DFT results

formula; space group; system; functional; remark; result; measured
W2GeSi3; Aem2; -; r2SCAN meta-GGA; -; average volume per atom 13.8 Å^3/atom; -
ZrSnS₃Te; P3m1; -1% (0001) biaxial strain; PBE+D3(BJ); -; average volume per atom 23.8 Å^3/atom; -
Li₂TiO₃; C2/m; C2/m ordering, 39% unlike pairs; SevenNet-l3i5 (machine-learned potential); -; average volume per atom 10.2 Å^3/atom; Li2TiO3 (C2/c): volume 8.86 Å³/atom (diffraction)
Sb₂SeTe₂; -; ultrathin sheet, -0.8% equibiaxial in-plane strain; HSE06@PBE; doubtful; CBM depth below vacuum 3.69 eV; -
TiSiO4; F-43m; at 5 GPa; rigid-ion Morse (force field); -; average volume per atom 19.2 Å^3/atom; -
BaSr₂TiCrO₈; R3m; -; DFT (PBEsol); -; "density ρ 4.649 g/cm³; mean NN distance 1.895 Å; a 5.727 Å; c 20.39 Å; average of the 4 shortest interatomic distances from the Cr site 1.648 Å"; -
HfZrSi2O8; I-4m2; -2.4% uniaxial strain along [100]; DFT (PBEsol); -; "c 6.020 Å; density ρ 5.899 g/cm³; mean NN distance 1.701 Å; shortest O nearest-neighbour distance 1.627 Å; maximum distance from O to its first-shell neighbors 1.630 Å; average strain perpendicular to the loading direction 0.472 %"; -
Zn₂GeSiN₄; Pc; +1% (100) biaxial strain; PET-OMat-S (machine-learned potential); -; average volume per atom 11.3 Å^3/atom; -